DFT results

Formula; Space group; System; Method; V/N [Å^3/atom]; experiment
Mo2VHf2; No. 166; -; PET-MAD-S 1.6 (machine-learned potential); 17.3; -
PbSiP2; I-42d; -; HSE06 hybrid DFT; 22.4; -
β-Ga2O3; -; +3% (010) biaxial strain; GFN1-xTB (tight binding); 11.7; unstrained Ga2O3 (C2/m): volume 10.44 Å³/atom (273 K, diffraction)
Al2In2SbAs3; No. 115; -; r2SCAN meta-GGA; 27.0; -
Mg6Ir2Rh; P-3m1; -; PET-OMAD-S (machine-learned potential); 16.3; -
ordered Mg0.8Zn0.2O; No. 166; -0.8% (0001) biaxial strain; DFT (PBEsol); 9.3; -
Mg3ZnS3Se; No. 160; +1.5% (11-20) biaxial strain; r2SCAN meta-GGA; 23.1; -
RuPd2Sc3; No. 123; -; HSE06 hybrid DFT; 17.3; -
Sr2GeO4; P21/m; -; PET-MAD-S 1.6+D3(BJ) (machine-learned potential); 15.4; -
fluorite-type LuH2; -; -; optB88-vdW; 10.4; volume 10.62 Å³/atom (diffraction)
Mo4W3Al; Pmmm; -; EAM (force field); 16.0; -
ordered ZnS0.5Se0.5; No. 156; P = 4 GPa; r2SCAN meta-GGA; 20.1; -